Task: estimate the mTASK result for α-O (C2/m) (at 4.5 GPa).
Answer: magnetization M 1.00 μB per atom

Task: estimate the r²SCAN result for TaCoAg (Cmcm) (+1.6% uniaxial strain along [010]).
Answer: first-shell Ag bond distance (max.) 3.391 Å and avg. transverse strain εT -0.338 %

Q: What does PBEsol give for MnFe3Co2Ni2 (Amm2) (15 GPa)?
A: The N(E) within ~0.2 eV of EF is 1.131 states/eV per atom, the spin polarization around the Fermi energy is 20.51 % and the maximum local spin moment is 2.113 μ_B.

Task: estimate the rVV10 result for Ta4MoSSe9 (R3m).
Answer: volume per atom 22.2 Å³ per atom

Q: What does PBEsol+D3(BJ)+U give for kesterite Cu2ZnGeTe4 (+0.5% [001] uniaxial strain)?
A: The volume per atom is 25.5 Å³ per atom.

Task: estimate the HSE06 result for TiVSi (P4/nmm).
Answer: N(E) within ~0.2 eV of EF 0.371 states/eV per atom

Q: What does PBEsol give for Ca2Si3O8 (C2/m)?
A: The theoretical band gap is 4.46 eV.

When unstrained BaS (Fm-3m) is measured, the band gap is 3.78 eV.
Task: estimate the GW (G0W0 from HSE06) result for rock-salt BaS (Fm-3m) (+2.4% (111) biaxial strain, out-of-plane dimension fixed).
Answer: theoretical band gap 3.94 eV

Task: estimate the r²SCAN+D3(BJ) result for Pt3PdSe8 (C2/m).
Answer: volumetric mass density 8.173 g/cc and mean NN distance 2.506 Å

Task: estimate the rev-vdW-DF2 result for Pb2CSn (Ama2).
Answer: N(E) within ~0.2 eV of EF 0.330 states/eV per atom

Task: estimate the r²SCAN result for PdCo2Sn4 (C2/m) (-0.8% (100) biaxial strain).
Answer: volume per atom 18.4 Å³ per atom

Q: What does LDA give for vacancy-ordered double perovskite Rb2TeBr6?
A: The theoretical min. direct gap is 1.978 eV.

Task: estimate the r²SCAN result for Mg2Cd5Se2Te5 (R3m).
Answer: volume per atom 32.7 Å³ per atom

Task: estimate the r²SCAN result for CaPdSn (P21/c) (remark: doubtful: this method may have relaxed the cell to another structure than the given one).
Answer: N(E) within ~0.4 eV of EF 0.351 states/eV per atom, GH 13.42 GPa and Young's modulus (Voigt–Reuss–Hill average) 37.02 GPa

Task: estimate the rVV10 result for thiourea (CH4N2S) (Pnma) (at 8 GPa) (remark: doubtful).
Answer: directionally averaged hole effective mass (harmonic mean) 0.962 m₀

Task: estimate the PET-OMat-S (machine-learned potential) result for In2ScN3 (P3m1).
Answer: lowest optical phonon frequency at Γ (imaginary shown as negative) 51.43 cm^-1

Q: What does PBEsol give for Sc3Pt2Ag (P4/mmm)?
A: The elastic modulus C33 is 165.4 GPa, the elastic modulus C44 is 53.16 GPa, the Voigt-Reuss-Hill Poisson ratio ν_VRH is 0.339, the longitudinal wave speed cL in a polycrystal is 4.326 km/s, the polycrystalline transverse sound velocity is 2.135 km/s and the Debye temperature from elastic wave velocities is 272.2 K.

Task: estimate the PBEsol result for CoNi5 (P4/mmm).
Answer: compression modulus 234 GPa

Task: estimate the r²SCAN result for ordered In0.75Al0.25As0.5Sb0.5 (Pmm2).
Answer: compression modulus 53 GPa

In the lab, unstrained ZrPtSi (Pnma) shows a volume of 16.17 Å³/atom (295 K, diffraction).
Task: estimate the optPBE-vdW result for ZrPtSi (Pnma) (+1.2% [100] uniaxial strain).
Answer: volume per atom 16.8 Å³ per atom

Q: What does PET-OMat-S (machine-learned potential) give for Mn6CN2 (P-31m) (at 5 GPa)?
A: The volume per atom is 9.5 Å³ per atom.

Task: estimate the HSE03 result for RbAuF4 (P4/mmm) (lattice fixed to that of CsAuF4).
Answer: N(E) within ~0.2 eV of EF 0.103 states/eV per atom

Experimentally, Se (P21/c) at ambient pressure has a volume of 28.47 Å³/atom (173 K, diffraction).
Task: estimate the LDA result for Se (P4_2/mnm) (4 GPa).
Answer: volume per atom 20.7 Å³ per atom

Task: estimate the r²SCAN result for CdPb4S3Se2 (I4/mmm).
Answer: directionally averaged hole effective mass (harmonic mean) 0.328 m₀